Formula; Symmetry; System; expt.; Theory; Volume [Å³ per atom]
AgAl4Si; P4/mmm; -; -; r²SCAN+rVV10; 18
HfAuGa; F-43m; -; -; r²SCAN; 20
NaNO2; Imm2; -; volume = 13.92 Å³/atom (diffraction); GGA-PBEsol; 13
YCuPdIn; F-43m; -; -; r²SCAN; 19
ordered In0.75Ga0.25S; Cmcm; -; -; SevenNet-0 (machine-learned potential); 26
Hf2ZrN; Cmmm; -; -; GGA-PBEsol; 17
TiGaSi; Cmcm; +0.8% [010] uniaxial strain; -; r²SCAN; 15
α-Ge3N4; -; -1.2% [11-20] uniaxial strain; -; GGA-PBEsol; 12
Ca2BiBr; R-3m; +1% [0001] uniaxial strain; -; GGA-PBEsol; 32
RhAg5; P4/mmm; -; -; SevenNet-l3i5 (machine-learned potential); 17
La4AsPBr4; C2/m; -; -; BEEF-vdW; 34
HgTl2PbCl4; C2/m; -; -; r²SCAN; 31
GaBiO4; Cmmm; -; -; PBEsol+D3(BJ); 12
Zr2CdC; P63/mmc; -; -; optB86b-vdW; 18
CdGdPtGe2; F222; -; -; HSE; 20
Rb2Sn2SbBi; Cm; -; -; GGA-PBEsol; 39
Al2NP; P3m1; at 5 GPa; -; DFT-LDA; 14
ordered Ga0.5Al0.5Sb; R3m; -; -; PET-OMAD-S (machine-learned potential); 29
ordered Cd0.5Hg0.5S; P-4m2; under 4 GPa; -; CHGNet 0.3.0 (machine-learned potential); 25
ZrN; P-62m; -1.2% (0001) biaxial strain; unstrained ZrN (Fm-3m): volume = 11.99 Å³/atom (diffraction); GGA-PBEsol; 13
CrCu4; C2/m; -; -; HSE; 12
InVO4; Cmcm; +1.5% biaxial strain in the (100) plane; unstrained InVO4 (Cmcm): volume = 13.53 Å³/atom (diffraction); PET-MAD-S 1.6+D3(BJ) (machine-learned potential); 14
ordered In0.25Ga0.75P0.25Sb0.75; P3m1; -; -; r²SCAN+rVV10; 28
epsilon-InSe; P-6m2; +1% [11-20] uniaxial strain; -; HSE06+D3; 30
Zn2RuGa3; R-3m; -; -; r²SCAN; 16
GaAl2N3; Imm2; at 9 GPa; -; GGA-PBEsol; 10
ordered Hf0.5Zr0.5S2; P2/m; -; -; r²SCAN+D3(BJ); 23
BaIr; R-3m; at 6 GPa; -; HSE; 26
B2 VRu; Pm-3m; -; volume = 13.50 Å³/atom (diffraction); DFT-LDA; 13
Sb2Se5; C2/c; -; -; MACE-MPA-0 (machine-learned potential); 30
Hf2Si3C5; Imm2; -; -; r²SCAN; 11
In5NP4; R3m; -1.5% uniaxial strain along [0001]; -; GFN1-xTB (tight binding); 25